DFT results

MACE-MPA-0 (machine-learned potential) gives cubic HfCrRuAl in #216 an aggregate compressional wave velocity V$_{P}$ of 5.489 km/s, a transverse acoustic velocity v$_{T}$ in polycrystalline form of 3.141 km/s and a θ$_{D}$^el of 416.8 K.
r2SCAN gives the (100) surface of Sc2Zn in Pnma (12.3 Å film) a ⟨d$_{NN}$⟩ of 2.776 angstrom, an extent of the slab's atomic coordinates along the surface normal of 11.95 angstrom and a shortest interatomic distance of 2.701 angstrom.
PBEsol predicts that substitutional rhodium on the ruthenium site (Rh$_{\mathrm{Ru}}$) in F6 Na1 Ru1 in R-3, #148 (1 in every 4 substituted) has a substitution energy E$_{sub}$ of 2.3 eV.
HSE06 predicts that ZrCoSi in Pnma has a density of states N(E) averaged over approximately E$_{F}$ ± 0.4 eV of 0.484 states/eV per atom.
Measurements on bulk CuSe2Cl (P21/c) find a band gap of 1.45 eV. r2SCAN+D3(BJ)-ATM predicts that a sheet of CuSe2Cl in P21/c (1 layer) has a calculated minimum direct energy gap of 1.205 eV.
r2SCAN+SOC predicts that rhombohedral La$_{2}$PtAl$_{6}$Si$_{4}$ in #166 has a density of states N(E) averaged over approximately E$_{F}$ ± 0.4 eV of 0.264 states/eV per atom.
r2SCAN predicts that Ge substituting for Ta in Ba2BiTaO6 in C2/m (1 in 4) has a maximum site-projected spin moment of 0.053 μ_B.
PET-MAD-S 1.6 (machine-learned potential) gives MgY3Ir2 in P4/mmm a volume of 23 Å3/atom.
optB88-vdW predicts that orthorhombic Mg$_{2}$Y$_{3}$Au$_{3}$Zn in #38 (remark: doubtful: it includes the strain energy of another functional's geometry) has a heat of formation of -0.7 eV atom⁻¹.
r2SCAN gives the Hg$_{\mathrm{In}}$ defect in trigonal InSnVBr$_{6}$ in #149 (1 in 6) a unit-cell edge length a of 7.098 angstrom, a lattice constant c of 6.938 angstrom, an avg. dopant–NN distance (6 neighbors) of 3.256 angstrom and a relative variation of the volume per atom of -0.563 %.
HISS gives the (100) facet of tetragonal NbNi$_{2}$Si$_{2}$ in #139 (7.2 Å film) a density of states N(E) averaged over approximately E$_{F}$ ± 0.2 eV of 0.534 states/eV per atom.
LDA gives TiRu2Ge in Fm-3m (remark: doubtful) a density of states N(E) averaged over approximately E$_{F}$ ± 0.2 eV of 0.051 states/eV per atom.
HSE06 gives the (110) facet of XA-type Fe$_{2}$CoSi (3.9 Å film) a vacuum work function of 4.7 eV.
HSE06 gives the V$_{\mathrm{Si}}$[0] defect (site 4 of 7) in monoclinic Ge$_{3}$Si$_{7}$C$_{2}$ in #8 (36-atom cell, from the pure elements) (remark: doubtful: it includes the strain energy of another functional's geometry) an E$_{f}$ of 3.4 eV.
r2SCAN gives Hg substituting for In in InSeS in P21/c (1 in 8) a substitution energy E$_{sub}$ of 2.2 eV.
r2SCAN predicts that the (10$\bar{1}$0) facet of hexagonal Sc$_{3}$NiAl$_{3}$Si$_{2}$ in #189 (17.0 Å film) has a ⟨d$_{NN}$⟩ of 2.577 angstrom, an extent of the slab's atomic coordinates along the surface normal of 15.80 angstrom and a shortest interatomic distance of 2.484 angstrom.